DFT results

compound	space group	system	theory	remark	result	measured
CoPd2Ni intermetallic	Pmm2	(1 1 0) facet, 8.5 Å film	DFT (PBEsol)	-	mean distance to the nearest neighbour 2.467 Å; distance between the film's outermost nuclei 6.513 Å; shortest distance between two atoms 2.426 Å	-
CoNiSi4 (cobalt nickel silicide)	I4_1/amd	(1 1 0) facet, 7.6 Å film	rev-vdW-DF2	-	work function 5.17 eV	-
Be2YNbSi2 (beryllium yttrium niobium silicide)	P-3m1	(11-20) facet, 5.6 Å film	DFT (r2SCAN)	-	surface energy 1.81 J/m2	-
AsIn3PSb	Cm	-	LAK	doubtful: it includes the strain energy of another functional's geometry	formation energy -0.37 eV/atom	-
rutile O2V	-	-	DFT (PBE)	-	volume 10.0 Å³/atom	volume 9.77 Å³/atom (diffraction)
rock salt SSn	Fm-3m	-	DFT (PBE)	-	volume 24.8 Å³/atom	volume 24.39 Å³/atom (diffraction)
GeSiO4	P21	-	MS2	doubtful: it includes the strain energy of another functional's geometry	formation energy -2.11 eV/atom	-
CoPd2NiGe4 (cobalt palladium nickel germanide)	Pm	Ga incorporated on the Ge sublattice (Ga_Ge) (site 1 of 4), 25% Ga	DFT (LDA)	-	lattice constant a 5.527 Å; lattice constant b 3.307 Å; lattice constant c 6.102 Å; mean distance from the doped site to its 8 nearest neighbours 2.552 Å; change in volume per atom -0.534 %	-
ScIn2Al3N6	P3m1	neutral Sc interstitial, 36-atom cell	DFT (PBEsol)	-	largest shift of a host atom 0.790 Å	-
PbSnS2 (lead tin sulfide)	Amm2	(0 1 0) facet, 8.2 Å film	PET-OMat-S (machine-learned potential)	-	surface energy 0.22 J/m2	-
PtNiSi2 (platinum nickel silicide)	Pmn2_1	-	DFT (PBEsol)	-	volume 13.4 Å³/atom	-
MgZnO2 (magnesium zinc oxide)	C2/m	(0 1 0) facet, 6.0 Å film	DFT (PBE)	-	theoretical band gap 0.99 eV	MgZnO2 (alloy, P63mc): band gap 4.5 eV (film)